Simulation summary

revTPSS predicts that Sc2Hg3Sb4 (P-43m) (uniaxially strained by +3.6% along [110], zero transverse strain) (remark: doubtful: the gap is so narrow that the bands may be inverted) has a directional harmonic mean hole mass ⟨1/mh*⟩⁻¹ of 0.123 mₑ.
PBEsol gives Sr3Ca3HfO8 (C2/m) (uniaxially strained by +1% along [001]) (remark: doubtful) a directional harmonic mean hole mass ⟨1/mh*⟩⁻¹ of 1.144 mₑ.
r2SCAN gives Cs2CuBrCl6 (I4/mmm) (+1.5% shear strain between [001] and [100]) (remark: doubtful) a directional harmonic mean hole mass ⟨1/mh*⟩⁻¹ of 0.688 mₑ.
rev-vdW-DF2 gives PbCd3Se2S2 (P1) (P1 atomic arrangement with 68% mixed pairs) a directional harmonic mean hole mass ⟨1/mh*⟩⁻¹ of 0.786 mₑ.
LDA gives Cs2TeO2F4 (I4/mmm) (remark: doubtful) a directional harmonic mean hole mass ⟨1/mh*⟩⁻¹ of 3.899 mₑ.
HLE16 predicts that AlAsO4 (C2221) has a directional harmonic mean hole mass ⟨1/mh*⟩⁻¹ of 3.259 mₑ.
PBEsol gives BaAl2In2O7 (P63/m) (under an applied pressure of 4.5 GPa) (remark: doubtful) a directional harmonic mean hole mass ⟨1/mh*⟩⁻¹ of 2.495 mₑ.
MN15-L predicts that Zn3Se2Te (I-4m2) has a directional harmonic mean hole mass ⟨1/mh*⟩⁻¹ of 0.283 mₑ and a median of the energy distribution of optical transitions of 5.455 eV.
PBEsol predicts that CsOsF6 (R-3m) (uniaxially strained by +1% along [1-100]) (remark: doubtful: two programs disagree under PBEsol) has a directional harmonic mean hole mass ⟨1/mh*⟩⁻¹ of 9.053 mₑ.
r2SCAN gives Zn3SnCd6S2Te8 (P1) a directional harmonic mean hole mass ⟨1/mh*⟩⁻¹ of 1.312 mₑ.
GAM predicts that pyrochlore-type In2Si2O7 has a directional harmonic mean hole mass ⟨1/mh*⟩⁻¹ of 1.800 mₑ.
r2SCAN predicts that BaSnZrTiO6 (P4mm) has a directional harmonic mean hole mass ⟨1/mh*⟩⁻¹ of 0.738 mₑ.
r2SCAN gives Ga2Se3 (P61) a directional harmonic mean hole mass ⟨1/mh*⟩⁻¹ of 0.599 mₑ.
PBEsol predicts that PbZrSe3 (Pnma) has a directional harmonic mean hole mass ⟨1/mh*⟩⁻¹ of 0.635 mₑ.
HSE06 gives LuF3 (Pmmn) (remark: doubtful) a directional harmonic mean hole mass ⟨1/mh*⟩⁻¹ of 1.713 mₑ.
HSE06 predicts that 2H-CuAlO2 (P63/mmc) (+1% biaxial strain in the (10-10) plane) (remark: doubtful) has a directional harmonic mean hole mass ⟨1/mh*⟩⁻¹ of 3.308 mₑ. As measured, unstrained CuAlO2 (delafossite 3R, R-3m) has a hole mass of 0.9 m_e (single crystal, in the basal plane, 300 K, ARPES).
TASK predicts that cubic NaTaO3 (Pm-3m) (remark: doubtful) has a directional harmonic mean hole mass ⟨1/mh*⟩⁻¹ of 1.571 mₑ.
r2SCAN gives BiAsO4 (I41/amd) (remark: doubtful) a directional harmonic mean hole mass ⟨1/mh*⟩⁻¹ of 0.787 mₑ.
r2SCAN gives Pb4SnSe2Te3 (Imm2) (+4.5% biaxial (010) strain at constant perpendicular cell length) a directional harmonic mean hole mass ⟨1/mh*⟩⁻¹ of 0.212 mₑ, an E_strain of 27.15 meV per atom and a half-trace of the in-plane stress tensor (compression negative) of 2.660 GPa.
HSE06 gives KRb3Li4Te4 (I4mm) (-1.5% biaxial (001) strain at constant perpendicular cell length) (remark: doubtful) a directional harmonic mean hole mass ⟨1/mh*⟩⁻¹ of 0.754 mₑ.
HSE06 predicts that AgHf2N3 (P-3m1) (on the lattice of NaHf2N3) (remark: doubtful) has a directional harmonic mean hole mass ⟨1/mh*⟩⁻¹ of 0.942 mₑ.
TM gives Cu4Al2InBS8 (C2) (+1% biaxial (001) strain at constant perpendicular cell length) a directional harmonic mean hole mass ⟨1/mh*⟩⁻¹ of 0.888 mₑ.
PBEsol gives ZrSi2GeO8 (Cm) a directional harmonic mean hole mass ⟨1/mh*⟩⁻¹ of 2.615 mₑ.
r2SCAN-L predicts that In2SSe2 (R3m) has a directional harmonic mean hole mass ⟨1/mh*⟩⁻¹ of 0.760 mₑ.